DFT results

hexagonal Zn₂Ca (space group #194) by r2SCAN -> interband part of Im ε(ω) at a photon energy of 0.5 eV 74, interband part of Im ε(ω) at a photon energy of 0.75 eV 38, interband part of Im ε(ω) at a photon energy of 1 eV 37, interband part of Im ε(ω) at a photon energy of 1.25 eV 39, interband part of Im ε(ω) at a photon energy of 1.5 eV 28, interband part of Im ε(ω) at a photon energy of 2 eV 16
Ni2MnGeO6 (space group R3) by r2SCAN+U -> Curie temperature T_C 95 K, mean-field estimate of the ordering temperature 145 K, T_CW -68 K, magnon bandwidth 37 meV
monoclinic TiMnLa₂S₆ (space group #14) by HSE06 -> calculated min. direct gap 1.81 eV
hexagonal RhAgSe₂ (space group #194) by r2SCAN -> band-gap shift per unit pressure -21.9 meV/GPa, calculated dE_g/d ln V 1.67 eV, calculated volume deformation potential of the minimum direct band gap 1.60 eV, bulk modulus B 76.3 GPa
cubic V₃Nb₃N (space group #227) by r2SCAN -> shear modulus 93.7 GPa, Young's modulus (Y) 246 GPa, negative ratio of transverse to axial strain 0.31, crystal density 7.51 g/cm3, bulk modulus B 221 GPa, universal anisotropy index A^U 0.01
rhombohedral Nb₇Sr₆O₂₁ (space group #148) by r2SCAN -> bulk modulus B 194 GPa
monoclinic SmLaRb₂O₄ (space group #10) by r2SCAN -> shortest Sm–O distance 2.38 angstrom, shortest La–O distance 2.45 angstrom, shortest Rb–O distance 2.94 angstrom
cubic magnesium silicide (Mg₂Si) (space group #225) by r2SCAN -> bulk modulus divided by modulus of rigidity 1.14, longitudinal sound velocity 7.95 km s⁻¹, v_t 5.06 km s⁻¹, average acoustic velocity 5.56 km s⁻¹, θ_D 598 K, minimum lattice thermal conductivity 1.3 W/mK [experimental value: mean speed of sound 5.35 km/s (resonant ultrasound), Debye temperature 578 K (from elastic constants, from measured elastic constants)]